DFT results

CoIr$_2$NiSi$_4$ [Pm], P = 4 GPa by GGA-PBE => lattice constant a 5.282 Å, lattice constant b 3.290 Å, lattice constant c 6.053 Å, density 9.699 g/cm³, mean distance to the nearest neighbour 2.339 Å, shortest distance from Si to its first shell of neighbours 2.302 Å
SnPtS$_4$ [P$\bar{3}$m1] by GGA-PBEsol => mean electron mass 0.41 m_e
ordered As$_2$Se$_{0.5}$S$_{0.5}$ [P$\bar{3}$m1] by vdW-DF => energy of formation -0.02 eV/atom
Nb$_3$Pt$_2$Al$_7$ [Fmmm] by GGA-PBE => density of states within about 0.4 eV of the Fermi level 0.706 states/eV per atom
TiTaAl$_4$ [Amm2] by GGA-PBEsol => density of states within about 0.2 eV of the Fermi level 0.417 states/eV per atom
ordered Cd$_{0.2}$Hg$_{0.8}$Te [R3m] by GGA-PBEsol => volume 34.5 Å³/atom
BaTiO$_3$ [Pm$\bar{3}$m], in the SrTiO$_3$ lattice by SevenNet-l3i5 (machine-learned potential) (remark: without LO-TO splitting) => top optical phonon 507 cm-1; vs experiment: unstrained BaTiO3 (P4mm): highest zone-centre phonon 515 cm⁻¹ (single crystal, Raman)
YAlSe$_3$ [R$\bar{3}$c] by GGA-PBEsol => lattice constant a 7.027 Å, lattice constant c 15.63 Å, density 5.259 g/cm³, mean distance to the nearest neighbour 2.572 Å
ordered Cd$_{0.5}$Zn$_{0.5}$Cl$_2$, atomically thin sheet, biaxially strained in plane by +2% by PBEsol+SOC => calculated smallest direct gap 3.839 eV
trigonal Te [P3121] by SevenNet-l3i5 (machine-learned potential) => bulk modulus 25 GPa; vs experiment: bulk modulus 23 GPa (measurement temperature between 1 and 300 K)
ordered Ga$_{0.2}$Al$_{0.8}$P$_{0.8}$As$_{0.2}$ [R3m], P = 8 GPa by GFN1-xTB (tight binding) => volume 19.7 Å³/atom
SrCaVO$_4$ [I4mm] by SevenNet-0 (machine-learned potential) => volume 13.1 Å³/atom
Ta$_4$VN$_5$ [I4/m] by GGA-PBEsol => volume 10.2 Å³/atom
Cu$_2$NiAs$_2$O$_7$ [C2/c] by PBE+U => energy of formation -1.28 eV/atom
SrPbTi$_2$O$_6$ [Fm$\bar{3}$m] by GGA-PBE => calculated band gap 1.92 eV; vs experiment: Pb0.5Sr0.5TiO3 (alloy): optical gap 3.55 eV (film)
15R-ZnS [R3m], -1.2% uniaxial deformation along [11$\bar{2}$0] by GGA-PBE => hole mass (harmonic mean over directions) 0.455 m_e, energy relative to the unstrained cell 0.708 meV/atom, uniaxial stress, positive in tension -1.062 GPa; vs experiment: unstrained ZnS (phase not stated): hole mass 0.57 m_e (weighted average)
Li2PdAg [Fm-3m] by r²SCAN => lowest optical phonon at the zone centre (negative if imaginary) 110.1 cm⁻¹
MgCdPI [P3m1], +1% (0001) biaxial strain by PBEsol+D3(BJ) => calculated band gap 0.59 eV
RuCoNi [C2/m], +3% uniaxial deformation along [010] by r²SCAN => volume 11.9 Å³/atom
ordered Zn$_{0.75}$Hg$_{0.25}$Te [R3m] by GGA-PBE => volume 31.3 Å³/atom
wurtzite CdTe [P63mc] by PBE+D3(BJ) => lowest optical phonon at the zone centre (negative if imaginary) 21.90 cm⁻¹
ordered In$_{0.5}$Al$_{0.5}$P [P$\bar{4}$m2] by RPBE => lowest optical phonon at the zone centre (negative if imaginary) 105.5 cm⁻¹
ordered AlAs$_{0.5}$Sb$_{0.5}$ [Cm] by PET-OMat-S (machine-learned potential) => energy of formation -0.28 eV/atom
ordered Hf$_{0.6}$Zr$_{0.4}$N [R$\bar{3}$m], +1% (0001) biaxial strain by GGA-PBE => lattice constant a 3.262 Å, lattice constant c 39.20 Å, density 10.86 g/cm³, mean distance to the nearest neighbour 2.279 Å, shortest distance from N to its first shell of neighbours 2.264 Å, longest distance from N to its first shell of neighbours 2.328 Å